Computed values

formula, space group, case, functional, remark, result, experimental value
Zn₃Be₂S₃Te₂, "R3m, #160", -, PBEsol, -, directional harmonic mean hole mass ⟨1/mh*⟩⁻¹ 0.285 m_0, -
ordered MgHf₀.₅Zr₀.₅N₂, "P2/m, #10", biaxially strained by +2% in the (001) plane, HSE06, -, maximum distance from Zr to its first-shell neighbors 2.227 angstrom; εzz (z normal to the (001) plane) -0.654 %, -
Sc2Ti3N4, P-3m1, on the lattice of Sc2Zr3N4, PBEsol, doubtful, mean density of states in a window of roughly ±0.2 eV centred on EF 0.547 states/eV per atom, -
Ni₇Co, "Fm3̄m, #225", -, MVS, -, mean density of states in a window of roughly ±0.2 eV centred on EF 1.395 states/eV per atom; spin polarization around the Fermi energy -83.86 %; maximum atom-resolved spin moment 1.949 μB, -
NbAl₂BaO₆, "I4̄2m, #121", -, r2SCAN, -, mean density of states in a window of roughly ±0.2 eV centred on EF 0.455 states/eV per atom, -
rutile VO2, P42/mnm, -, r2SCAN, -, mean atomic volume 9.8 Å3/atom, volume 9.77 Å³/atom (diffraction)
GaTiF₆, "R3̄, #148", -, PBEsol, -, volumetric mass density 3.786 g/cc, -
Al₅Ni₄Co, "P3m1, #156", biaxially strained by -1.2% in the (0001) plane, MACE-MPA-0 (machine-learned potential), -, mean atomic volume 12.6 Å3/atom, -